DFT results

According to r2SCAN+D3(BJ), Cu2VSeS3 [Cm, No. 8] has a volume of 20.8 Å^3/atom.
At the PET-OMat-S (machine-learned potential) level, Fe4CoGa intermetallic [P4/mmm, No. 123] shows a volume of 11.8 Å^3/atom.
At the N12 level, calcium hydride fluoride [Pmc21, No. 26] shows a volume of 11.8 Å^3/atom.
According to MACE-MPA-0 (machine-learned potential), SrMg2Zn2O5 [C2/m] has a volume of 11.8 Å^3/atom.
According to PET-MAD-S 1.6 (machine-learned potential), TaPt2 [I4/mmm] has a volume of 16.2 Å^3/atom. As measured, TaPt2 (Cmcm) has a volume of 15.90 Å³/atom (diffraction).
At the DFT-r2SCAN level, In4Ga2SbP5 [C2/m, No. 12] shows a volume of 20.6 Å^3/atom.
According to PET-OMat-S (machine-learned potential), InGa3As3P [Cm, No. 8] has a volume of 24.5 Å^3/atom.
According to DFT-r2SCAN, the calcium copper nickel arsenide Ca2Cu3NiAs4 [P-4m2, No. 115] has a volume of 17.3 Å^3/atom.
At the BEEF-vdW level, Hf2GaSi2 [C2/m] shows a volume of 17.0 Å^3/atom.
At the DFT-r2SCAN level, the strontium platinum tungsten oxide SrPtWO6 [P312, No. 149] shows a volume of 14.1 Å^3/atom.
At the DFT-r2SCAN level, MgZnSiO4 [Imma] shows a volume of 9.8 Å^3/atom.
At the DFT-PBEsol level, TiTaCo2Al2Ni2 [Cm, No. 8] shows a volume of 12.7 Å^3/atom.
According to DFT-r2SCAN, Au6InSb [P-6m2] (remark: doubtful: it relaxed to a cell whose proportions differ from the given one's by over 8%) has a volume of 19.3 Å^3/atom.
According to DFT-r2SCAN, the silver silicide Ag8Si [C2/m, No. 12] has a volume of 17.0 Å^3/atom.
According to DFT-r2SCAN, ScAsO3 [R3m, No. 160] has a volume of 14.6 Å^3/atom.
At the PET-OMAD-S (machine-learned potential) level, Mg3SbAs5 [Cc] shows a volume of 22.3 Å^3/atom.
According to DFT-r2SCAN, CuAgAl2STe3 [P1, No. 1] has a volume of 26.4 Å^3/atom.
At the GFN1-xTB (tight binding) level, Ga2Al6P6BiSb [Cm, No. 8] shows a volume of 23.7 Å^3/atom.
According to DFT-PBEsol, Pt3O4 [Pm-3n] has a volume of 12.4 Å^3/atom.
At the DFT-r2SCAN level, ZrTi2V6Mn3 intermetallic [Immm, No. 71] shows a volume of 13.7 Å^3/atom.
According to EAM (force field), Pd5Ag intermetallic [P4/mmm, No. 123] has a volume of 15.1 Å^3/atom.
According to DFT-r2SCAN, V5CoPt4 intermetallic [P4/mmm, No. 123] has a volume of 13.5 Å^3/atom.
According to DFT-PBEsol, Sr2ZrTiO6 [Fm-3m] has a volume of 12.9 Å^3/atom.
At the DFT-PBEsol level, WAlO4 [I41/a] shows a volume of 10.2 Å^3/atom. Measurements on WAlO4 (C2/m) find a volume of 9.78 Å³/atom (diffraction).
At the PET-MAD-S 1.6 (machine-learned potential) level, Ca2Ag3In2 [C2/m] shows a volume of 24.0 Å^3/atom.
At the DFT-PBEsol level, KNaTeBr6 [P312, No. 149] shows a volume of 36.1 Å^3/atom.
According to DFT-PBEsol, Fe2Ir [Cmcm] (remark: not the ground state; doubtful) has a volume of 11.5 Å^3/atom.
At the PET-OMat-S (machine-learned potential) level, the cesium thallium arsenide Cs2TlAs [P21/m, No. 11] shows a volume of 44.6 Å^3/atom.
At the AM05 level, KNaLiAu3P2 [R3m, No. 160] shows a volume of 22.1 Å^3/atom.
According to PET-OMat-S (machine-learned potential), Fe8Ga intermetallic [Immm, No. 71] has a volume of 11.7 Å^3/atom.
According to HSE12, the strontium aluminum gallium sulfide SrAlGaS4 [I222, No. 23] has a volume of 23.6 Å^3/atom.
According to DFT-r2SCAN, BaAg3Sn intermetallic [I4mm, No. 107] has a volume of 26.1 Å^3/atom.